Calculated properties

ZrTiIr4Zn2 (No. 123) by r2SCAN -> theoretical E_g 0.00 eV
TlSe-type TlInS2 (I4/mcm) by HSE06 -> theoretical E_g 1.49 eV [lab value: TlInS2 (monoclinic layered, C2/c): band gap = 2.23 eV (300 K, optical measurements)]
ZnBe4Se5 (No. 119) by DD-r²SCANH with spin-orbit coupling -> theoretical E_g 3.83 eV
chalcopyrite MgSiAs2 (I-42d) by HSE06 -> theoretical E_g 1.81 eV [lab value: optical gap = 1.83 eV (at an unstated temperature)]
hexagonal yttrium indate (No. 185) by r2SCAN -> theoretical E_g 2.64 eV [lab value: band gap = 3.8 eV (powder, diffuse reflectance edge)]
In2Ga4O9 (No. 193) by HSE06 -> theoretical E_g 3.37 eV
KAu3SnSi2Te6 (No. 146) by r²SCAN+rVV10 -> theoretical E_g 1.22 eV
Bi3Nb3TeO14 (No. 146) by HSE06 -> theoretical E_g 2.81 eV
Cs2CdSnTe4 (No. 15) by HSE06 -> theoretical E_g 1.35 eV
HfTi3O8 (P2) by HSE06 -> theoretical E_g 4.41 eV
LiVN2 (I-42d) by r2SCAN -> theoretical E_g 1.64 eV
Cs2ZnSF2 (No. 62) by HSE06 -> theoretical E_g 4.16 eV
Rb3As9P2 (Pbcn) by DD-r²SCANH with spin-orbit coupling -> theoretical E_g 2.58 eV
InSiPS (Pmn21) by TASK -> theoretical E_g 1.50 eV
GeTe4 (No. 122) by HSE06 -> theoretical E_g 0.99 eV
vanadyl arsenate (No. 85) by r²SCAN+rVV10 -> theoretical E_g 2.28 eV